DFT results

Q: What does DFT (PBEsol) give for a B dopant on a C site (BC) (next to 3 Ta and 3 Ti) in C3Ta2Ti (space group P-3m1) (1 out of 12)?
A: The density of states within about 0.4 eV of the Fermi level is 0.303 states/eV per atom.

Q: What does PBE+D4 give for a neutral Cd vacancy (site 1 of 2) in Cd3ZnS2Te2 (space group Cmm2) (32-atom cell, from the pure elements) (remark: doubtful: it includes the strain energy of another functional's geometry)?
A: The formation energy is 2.49 eV.

Task: estimate the PBE+D3(BJ) result for Ga4STe3 (space group P3m1).
Answer: calculated band gap 0.47 eV

Task: estimate the DFT (r2SCAN) result for Nb3V(100) (space group Pmma) (4.8 Å slab).
Answer: work function 3.65 eV

Q: What does DFT (PBE) give for CGe2Si5 (space group Pmm2)?
A: The density of states within about 0.4 eV of the Fermi level is 0.060 states/eV per atom.

Task: estimate the DFT (PBE) result for neutral O at an interstitial site (O_i) in Al2As2In3P3 (space group Cm) (30 atoms per supercell).
Answer: largest shift of a host atom 0.514 Å

Task: estimate the optB86b-vdW result for a sheet of SSeW (space group R3m) (1 monolayer).
Answer: calculated smallest direct gap 1.810 eV
Measurements on SSeW (alloy, P63/mmc) find an optical gap of 1.77 eV (1 layer, micro-photoluminescence peak).

Q: What does DFT (PBEsol) give for a neutral vacancy on the In sublattice (VIn) (site 2 of 2) in Al5AsIn2Sb6 (space group P1) (28 atoms per supercell)?
A: The mean outward shift of the defect site's first shell of neighbours is -0.454 Å and the largest shift of a host atom is 0.520 Å.

Task: estimate the PET-MAD-S 1.6+D3(BJ) (machine-learned potential) result for HfS4Si4Zr3 (space group I4mm).
Answer: bulk modulus 129 GPa

Q: What does HSE06@PBE give for Cs2F6Ge (space group Fm-3m)?
A: The calculated band gap is 8.29 eV.

Task: estimate the LAK result for VNbO5 (space group P2/m) (remark: doubtful: it includes the strain energy of another functional's geometry).
Answer: formation energy -2.57 eV/atom

Q: What does DFT (PBE) give for NiSiTi(001) (space group P4/nmm) (6.2 Å slab) (remark: doubtful)?
A: The density of states within about 0.2 eV of the Fermi level is 0.517 states/eV per atom.

Q: What does SevenNet-l3i5+D3(BJ) (machine-learned potential) give for MgCd3O4 (space group P-43m)?
A: The formation energy is -1.42 eV/atom.

Task: estimate the PBE+D3(BJ) result for a neutral S vacancy (site 3 of 3) in NbWS3Te (space group P3m1) (24-atom cell, from the pure elements).
Answer: formation energy 3.80 eV

Q: What does DFT (PBE) give for Al2As3Ga(11-20) (space group P3m1) (6.0 Å slab)?
A: The ionization potential is 5.28 eV.

Q: What does DFT (LDA) give for Al3CuNi(11-20) (space group P-3m1) (4.1 Å slab) (remark: doubtful: it includes the strain energy of another functional's geometry)?
A: The surface energy is 1.67 J/m2.

Q: What does PET-OMAD-S (machine-learned potential) give for AlGaIn4N6 (space group Cm)?
A: The bulk modulus is 149 GPa.

Task: estimate the DFT (LDA) result for a neutral vacancy on the Nb sublattice (VNb) (6-fold site) in Ga2Nb3 (space group P4/mbm) (30-atom simulation cell, Ga-rich chemical potentials) (remark: doubtful: it includes the strain energy of another functional's geometry).
Answer: formation energy 2.94 eV

Task: estimate the DFT (LDA) result for CdPbS2(100) (space group Pmn21) (5.8 Å slab) (remark: doubtful: it includes the strain energy of another functional's geometry).
Answer: surface energy 0.77 J/m2

Q: What does PBE+D3(BJ) give for AlIn2N3 (space group Cm) (remark: doubtful: it includes the strain energy of another functional's geometry)?
A: The formation energy is -0.44 eV/atom.

Task: estimate the PBE+D3(BJ) result for β-InSe (space group P63/mmc).
Answer: calculated smallest direct gap 0.360 eV
Experiment gives it a band gap of 1.28 eV.

Task: estimate the DFT (PBE) result for CsI3 (space group Pnma).
Answer: lattice constant a 11.27 Å, lattice constant b 7.241 Å, lattice constant c 10.49 Å, density 3.983 g/cm³, mean distance to the nearest neighbour 3.199 Å and shortest distance between two atoms 2.911 Å
Experiment gives it a = 11.09, b = 6.86, c = 9.98 Å (diffraction, on the paper's own axes) and a density of 4.47 g/cm³ (orthorhombic, 298 K).

Task: estimate the PET-OMat-S (machine-learned potential) result for beta-GaInO3(001) (5.9 Å slab).
Answer: surface energy 1.07 J/m2

Q: What does PET-OMat-S (machine-learned potential) give for a neutral vacancy on the Se sublattice (VSe) in Be4Se3Te (space group P-43m) (32-site supercell, all Δμ = 0 relative to the elemental phases)?
A: The formation energy is 4.86 eV.

Q: What does hybrid DFT (HSE06) give for a neutral Te vacancy (next to 4 Ca and 2 Pb) in CaPbTe2 (space group P4/mmm) (32-atom cell)?
A: The net spin moment of the cell is 0.000 μB and the largest spin moment on one atom is 0.000 μB.

Task: estimate the RPBE result for a neutral vacancy on the N sublattice (VN) in willemite-II N4Si3 (28-atom simulation cell, Si-rich chemical potentials) (remark: doubtful: it includes the strain energy of another functional's geometry).
Answer: formation energy 3.41 eV

Q: What does DFT (PBE) give for a neutral Bi antisite on the Na site (BiNa) in AgBi3Na2S6 (space group P-1) (24 atoms per supercell)?
A: The mean outward shift of the defect site's first shell of neighbours is -0.058 Å and the largest shift of a host atom is 0.104 Å.

Task: estimate the DFT (PBEsol) result for the (110) face of hafnon (HfO4Si) (6.9 Å slab) (remark: doubtful: it includes the strain energy of another functional's geometry).
Answer: surface energy 1.50 J/m2

Q: What does HSE06@PBE give for the (010) surface of monoclinic HfO2 (space group P21/c) (10.3 Å film)?
A: The calculated band gap is 3.28 eV.
Experimentally, bulk HfO2 (monoclinic, P21/c) has a band gap of 5.8 eV.

Q: What does HSE06@PBE give for Ge2Si(100) (space group Imma) (H-terminated 5.9 Å slab)?
A: The ionization potential is 5.00 eV.

Task: estimate the DFT (PBEsol) result for the (11-20) surface of Co3Ge2 (space group P-6m2) (7.8 Å film).
Answer: magnetic moment 0.47 μB/atom

Task: estimate the MEAM (force field) result for CoPd(100) (space group Pmmn) (4.0 Å slab).
Answer: surface energy 1.97 J/m2